Formula & Space group & System & Functional & Remark & Highest-frequency Γ mode without LO–TO splitting [cm-1] & experimental value \\
\hline
calcium diphosphate (Ca$_2$P$_2$O$_7$) & C2/m & - & AM05 & without LO-TO splitting & 1070 & - \\
AgCsRbSb & Ama2 & - & PET-OMAD-S (machine-learned potential) & without LO-TO splitting & 188 & - \\
FeLu$_3$Sb & Pm$\bar{3}$m & - & HSEsol & without LO-TO splitting & 178 & - \\
wurtzite zinc telluride & - & +1.2% (10$\bar{1}$0) biaxial strain & DFT-r2SCAN & without LO-TO splitting & 175 & unstrained ZnTe (F-43m): highest zone-centre phonon 176.8 cm⁻¹ (inelastic neutron scattering at room temperature) \\
Al$_3$Nb$_2$Pt & Cmmm & +1% (001) biaxial strain & DFT-r2SCAN & without LO-TO splitting & 343 & - \\
2H-tantalum diselenide & P6$_3$/mmc & +0.8% strain applied along the [1$\bar{1}$00] axis & HSE06+D3(BJ) & without LO-TO splitting & 284 & - \\
As2Se3 & P-3m1 & - & r2SCAN+D3(BJ) & without LO-TO splitting & 258 & - \\
beta-Ga2O3 & C2/m & - & r2SCAN+D4 & without LO-TO splitting & 770 & highest zone-centre phonon 767.3 cm⁻¹ (beta, monoclinic, 293 K, polarized micro-Raman) \\